rhombohedral bismuth ferrite [R3c, No. 161] by r2SCAN+U → largest atomic magnetic moment 3.90 μ_B, magnetization 0.00 T, energy gain of the FM state over the most stable alternative spin configuration -210 meV per magnetic atom; vs measured: ordered moment = 3.8 μB (for Fe, approximate); BiFeO3 (rhombohedral R3c): saturation magnetisation = 0.0149 T (film, 298 K, weak ferromagnetism, maximum field 30 kOe, substrate contribution subtracted, magnetic hysteresis loop)
Al1 O3 Sr1 [Pm3̄m, No. 221] by r2SCAN → shear modulus 66 GPa, Young's modulus 175 GPa
Ag1 O2 Y1 [R3̄m, No. 166] by r2SCAN → V/N 14 Å³ per atom
HfVTe [P4/nmm] by r2SCAN → incompressibility 44 GPa
Al2 Ba3 O5 Te1 [P2₁3, No. 198] by r2SCAN → D_calc 4.69 g/cm^3, energy relative to competing phases 92 meV/atom, cohesive energy (E_coh) 5.64 eV atom⁻¹
Ag1 Cu1 In2 Te4 [I4̄, No. 82], temperature: 300 by Boltzmann equation in PET-MAD, on a structure that the potential relaxed and DFT didn't → average lattice thermal conductivity at 300 K from the Boltzmann transport equation with a machine-learned potential 3.22 W m-1 K-1, MLIP-BTE lattice thermal conductivity κL in the best-conducting direction at 300 K 3.25 W m-1 K-1, lattice thermal conductivity along the least conductive direction at 300 K (BTE, machine-learned potential) 3.16 W m-1 K-1, anisotropy factor κ_lat(max)/κ_lat(min) at T = 300 K from the BTE with MLIP force constants 1.03, average isotopically pure lattice thermal conductivity at 300 K (BTE, machine-learning potential) 3.24 W m-1 K-1, average phonon linewidth as a percentage of frequency at 300 K from a BTE calculation with a machine learning potential (MLP) 2.19 %
CaSnN2 [R-3m] by HSE06 → calculated minimum direct energy gap 2.90 eV, calculated Eg^SOC 2.84 eV; vs measured: band gap = 2.3 eV (UV-vis diffuse reflectance)
Dy2ScAlO6 [P21/c] by HSE06 (remark: 4f levels left out) → calculated minimum direct energy gap 6.49 eV